Computed values

ordered Ge0.5Si0.5O2 [C2] / HSE06@PBE / theoretical bandgap energy: 6.29 eV
Sb2Te3 (antimony telluride) [R-3m], sheet, 3 layers / hybrid DFT (HSE06) / theoretical bandgap energy: 0.43 eV; vs observed: bulk Sb2Te3 (layered quintuple-layer structure, R-3m): band gap = 0.2 eV (scanning tunneling spectroscopy)
SnSi2Ge3 [I-4m2], (100) surface, 8.2 Å film, hydrogen-capped / HSEsol / theoretical bandgap energy: 1.48 eV
Cu2SnS3 (dicopper tin trisulfide) [Cc], (010) facet, 17.1 Å film / DFT-PBEsol (remark: doubtful: the gap is so narrow that the bands may be crossed or inverted) / theoretical bandgap energy: 0.03 eV
LiS [P63/mmc] / HSE06@PBE / theoretical bandgap energy: 2.05 eV
IrCuAl2 [Cmme], (110) surface, 10.8 Å film / rev-vdW-DF2 / theoretical bandgap energy: 0.00 eV
Ag3Au, (111) film, about 9 Å thick, with Al for the outermost Au / DFT-PBEsol / theoretical bandgap energy: 0.00 eV
ordered Sn0.25Si0.75(11-20) surface [P3m1], 4.0 Å film, hydrogen-capped / hybrid DFT (HSE06) / theoretical bandgap energy: 3.51 eV